DFT (r2SCAN) run on Hf2Ni2Pd [P4/mbm] finished: calculated density = 12.44 g/cc, energy above the lowest-energy combination of other phases = 10 meV per atom, cohesive energy Ec = 5.82 eV/atom, density of states at the Fermi energy = 0.61 per eV per atom
DFT (r2SCAN) run on chalcopyrite magnesium germanium arsenide finished: formation energy = -0.36 eV/atom
r2SCAN+rVV10 run on (021) orthorhombic AgZn2F5 surface [Cmcm, orthorhombic] finished: ionisation energy = 6.30 eV
DFT (r2SCAN) run on hexagonal LuMn6Ge6 [P6/mmm, hexagonal] finished: largest site-resolved magnetic moment = 2.44 μB, saturation magnetisation μ_0M_s = 0.00 T, magnitude of the spin polarization at the Fermi level = 0.00 %, FM stabilisation energy against the most favourable competing order = -21 meV per magnetic atom [experiment: ordered moment 2.12 μB (for Mn, 2 K, neutron powder diffraction)]
DFT (r2SCAN) run on rhombohedral Bi3AsTe6 [R3m, rhombohedral] finished: calculated density = 7.04 g/cc, energy above the lowest-energy combination of other phases = 26 meV per atom, cohesive energy Ec = 2.51 eV/atom
DFT (r2SCAN) run on monoclinic VO(AsO4) (vanadyl arsenate) [P2_1/c, monoclinic], (010) slab finished: ionisation energy = 8.50 eV
DFT (r2SCAN) run on half-Heusler ScPtSb [F-43m] finished: magnetization M = 0.00 Bohr magnetons per atom
r2SCAN+rVV10 run on orthorhombic Zn2InPN4 [Pmn2_1, orthorhombic] finished: shear modulus G = 88 GPa, tensile modulus = 228 GPa
hybrid DFT (HSE06) run on tetragonal K2MgGeTe4 [I-42m, tetragonal] finished: theoretical minimum direct band gap = 1.31 eV, theoretical energy gap including spin-orbit interaction = 1.08 eV
DFT (r2SCAN) run on Tl2HfTe3 [P21/m] finished: incompressibility = 24 GPa
hybrid DFT (HSE06) run on monoclinic GaAl2N3 [Cm, monoclinic], carriers: holes finished: HSE06 hole effective mass along the lightest direction = 1.40 m0, HSE06-calculated hole mass mh along the highest-mass direction = 2.95 m0, assured valence-band density of states effective mass at the HSE06 level = 2.55 m0, Nv*K* for holes (HSE06) = 1.7, assured Nv*K* for holes (HSE06) = 1.7, minimum same-k energy spacing between the topmost valence band and the next near the valence band maximum in HSE06 = 0.01 eV
r2SCAN0 run on Ca23GaZr4O32 [Cm] (remark: the magnetic order is undecided) finished: magnetization M = 0.02 Bohr magnetons per atom
DFT (r2SCAN) run on trigonal CdSb2O6 [P-31m, trigonal] finished: shear modulus G = 54 GPa, tensile modulus = 143 GPa
DFT (r2SCAN) run on (010) monoclinic Hg8Cd7SbO16 surface [C2/m, monoclinic] finished: surface energy σ = 0.55 J/m^2
r2SCANh run on orthorhombic Ca23CuSn4O32 [Amm2, orthorhombic] (remark: the magnetic order is undecided) finished: largest site-resolved magnetic moment = 0.72 μB, saturation magnetisation μ_0M_s = 0.01 T
DFT (r2SCAN) run on WBe8Ge7As16 [I-4], (101) surface finished: surface energy σ = 0.85 J/m^2
r2SCAN+rVV10 run on CaCr2F12 [R-3] finished: calculated density = 3.19 g/cc, energy above the lowest-energy combination of other phases = 2 meV per atom, cohesive energy Ec = 4.16 eV/atom
DFT (r2SCAN) run on triclinic Bi8CuSi7O28 [P1, triclinic] (remark: with spin-orbit coupling) finished: energy above the lowest-energy combination of other phases = 86 meV per atom
DFT (r2SCAN) run on rhombohedral Co24OS32 [R-3m, rhombohedral], spin-restricted finished: calculated density = 5.09 g/cc, cohesive energy Ec = 4.16 eV/atom, density of states at the Fermi energy = 0.658 per eV per atom
r2SCAN+rVV10 run on Ag3Sb4Te8 [R-3m] finished: volume per atom = 29.0 Å³ per atom
hybrid DFT (HSE06) run on sulvanite-type copper tantalum sulfide [P-43m, cubic] finished: magnetization M = 0.00 Bohr magnetons per atom
DFT (r2SCAN) run on orthorhombic LaFeO3 [Pnma] finished: largest site-resolved magnetic moment = 3.80 μB, saturation magnetisation μ_0M_s = 0.00 T, FM stabilisation energy against the most favourable competing order = -311 meV per magnetic atom [experiment: ordered moment 4.65 μB (for Fe, 43 K, neutron powder diffraction), saturation magnetisation 0.008294 T (weak ferromagnetism of canted antiferromagnet)]
r2SCAN+rVV10 run on hexagonal K2Ca2Si2O7 [P6_3/mmc, hexagonal] finished: formation energy = -2.94 eV/atom
B3LYP run on tetragonal CaZn15Be16Se32 [I-4, tetragonal] finished: formation energy = -0.97 eV/atom